Computed values

cesium lead chloride (space group R3m), -1% biaxial strain in the (0001) plane by PBEsol → volume 35.4 Å³ per atom [experiment: unstrained CsPbCl3 (Pm-3m): volume 35.22 Å³/atom (diffraction)]
Hf<sub>3</sub>TiO<sub>8</sub> (space group Immm), +2.25% biaxial strain in the (001) plane, other dimensions held by PBEsol (remark: doubtful) → energy relative to the unstrained cell 21.68 meV/atom
ZrNbN<sub>2</sub> (space group P-6m2), -1.5% biaxial strain in the (0001) plane by PBE → volume 11.1 Å³ per atom
wurtzite CdS (space group P63mc), +1.6% biaxial strain in the (0001) plane, other dimensions held by SevenNet-0 (machine-learned potential) → energy relative to the unstrained cell 4.547 meV/atom, mean in-plane stress, positive in tension 1.660 GPa
ScTlS<sub>2</sub> (space group P6<sub>3</sub>/mmc), +1% biaxial strain in the (10-10) plane by r2SCAN (remark: without LO-TO splitting) → highest zone-center phonon frequency 365 cm⁻¹
Hf<sub>3</sub>SSe<sub>5</sub> (space group R3) by LDA → hole mass (harmonic mean over directions) 0.251 m_e
cubic titanium carbide, +3% biaxial strain in the (111) plane by GFN1-xTB (tight binding) (remark: without LO-TO splitting) → highest zone-center phonon frequency 341 cm⁻¹
SnCdO<sub>2</sub> (space group P4mm) by LDA → calculated band gap 0.49 eV
CdHgSeTe (space group R3m) by PBE → volume 33.3 Å³ per atom
KScHf<sub>2</sub>O<sub>6</sub> (space group Amm2) by GLLB-SC → hole mass (harmonic mean over directions) 2.113 m_e
YAlTaNbO<sub>8</sub> (space group P2), +2% uniaxial strain along [010], other dimensions held by PBEsol → mean electron effective mass 4.63 electron masses
Zr4WC5 (space group R-3m), +1% biaxial strain in the (0001) plane by PBEsol → volume 12.3 Å³ per atom